Within vdW-DF2, Fe₄O₅ (space group Cmcm) is found to have a ΔE_f of -1.38 eV atom⁻¹.
disodium trititanate (space group P2₁/m) was studied in r2SCAN, harmonic, where its highest phonon frequency as q → 0 including the nonanalytic term equals 955 cm-1.
Experiment gives Ti3AlC2 (P63/mmc) a = 3.08 Å (powder XRD). Within B3LYP, titanium aluminium carbide 312 (space group P6₃/mmc) is found to have a length of lattice vector a of 3.086 Å and a unit-cell edge length c of 18.607 Å.
In experiments on Bi2Te3 (R-3m), the C33 is 47.68 GPa (single crystal, 300 K, sound velocity), the C44 is 25 GPa (Brillouin scattering near the c axis) and the C66 is 23.35 GPa (single crystal, 300 K, sound velocity). Within vdW-DF2, rhombohedral dibismuth tritelluride is found to have an elastic stiffness coefficient c33 of 22.1 GPa, an elastic stiffness coefficient c44 of 11.2 GPa and an elastic stiffness coefficient c66 of 18.8 GPa.
lacunar spinel GaV₄Se₈ (space group F4̄3m) was studied in r2SCAN+rVV10, where its spin contribution to the V magnetic moment equals 1.27 μB.
Within r2SCAN+rVV10, full-Heusler Co₂MnSn is found to have an energy of cohesion of 4.39 eV atom⁻¹.
Experiment gives Mn3Al2Si3O12 (Ia-3d) a C44 of 95.2 GPa (spessartite, garnet, single crystal, 298 K, 95 mol% spessartite). Mn3Al2Si3O12 (space group Ia-3d) was studied in AM05, where its elastic stiffness coefficient c33 equals 279 GPa, its elastic stiffness coefficient c44 equals 79.8 GPa and its elastic stiffness coefficient c66 equals 79.8 GPa.
In the lab, HoPO4 (I41/amd) shows a bulk modulus of 152 GPa (zircon, single crystal, 300 K, high-pressure single-crystal XRD). holmium(III) phosphate (space group I4₁/amd) (geometry optimized with r2SCAN) was studied in RPA (remark: Reuss's bound; only a stand-in for this quantity), where its bulk modulus equals 157 GPa.